In the lab, NiAl (Pm-3m) shows a volume of 11.96 Å³/atom (diffraction). NiAl (R-3m) was studied in PET-OMat-S (machine-learned potential), where its volume per atom equals 13 Å3/atom.
Within HSE06, a sheet of MoSeTe (remark: doubtful: the step to a band edge, which was taken from another method's bands, may not hold here) is found to have a computed minimum direct energy gap of 0.432 eV.
Within HSE06@PBE, LiGaAsCl (No. 24) (under an applied pressure of 3 GPa) (remark: doubtful: the step to a band edge, which was taken from another method's bands, may not hold here) is found to have a computed energy gap of 1.8 eV.
Within PBE0@PBE, W3MoO12 (No. 75) (ε_biax = -2% in the (100) plane) is found to have a computed energy gap of 3.0 eV.
Chevrel-phase LiMo6Se8 (No. 148) (+1% strain applied along the [1-100] axis) was studied in PET-OMat-S (machine-learned potential), where its volume per atom equals 21 Å3/atom.
TaCo2Al (No. 123) was studied in PBEsol, where its heat of formation equals -0.4 eV atom⁻¹.
Within MACE-MPA-0 (machine-learned potential), NiCu4 (R-3m) is found to have a volume per atom of 12 Å3/atom.
Within PET-MAD-S 1.6 (machine-learned potential), Li2TaNbO6 (No. 146) (under +1.5% shear between [11-20] and [0001]) is found to have a strain energy of 0.459 meV atom⁻¹ and a shear stress τ of 0.996 GPa.
Within r²SCAN, K3LiO2 (No. 224) (under an applied pressure of 4 GPa) is found to have a volume per atom of 18 Å3/atom.
NaLaZr2O6 (No. 44) (ε_biax = +1.2% in the (001) plane) was studied in PBEsol, where its volume per atom equals 14 Å3/atom.
MoWTi2O8 (Cm) was studied in PET-MAD-S 1.6 (machine-learned potential) (remark: without LO-TO splitting), where its highest-frequency Γ mode without LO–TO splitting equals 831 cm-1.
In the lab, unstrained Si (phase not stated) shows an electron mass of 0.19 m_e (smallest effective mass). Within r²SCAN, hexagonal diamond Si (P63/mmc) (+2.4% uniaxial strain along [0001], other dimensions held) is found to have an effective mass of electrons of 0.27 mₑ.
TiCu (No. 166) was studied in EAM (force field) (remark: doubtful: it relaxed to a cell whose proportions differ from the given one's by over 8%; without LO-TO splitting), where its highest-frequency Γ mode without LO–TO splitting equals 284 cm-1.
Bi2TiFeO6 (No. 38) was studied in RPBE (remark: doubtful: it includes the strain energy of another functional's geometry), where its heat of formation equals -1.6 eV atom⁻¹.
PtNiSi2 (No. 11) (Pm chemical order, 50% hetero-pairs) was studied in PBE, where its density equals 9.297 g cm⁻³ and its ⟨dNN⟩ equals 2.349 Å.
CsRbSnI6 (No. 216) was studied in HSE06, where its computed minimum direct energy gap equals 0.965 eV.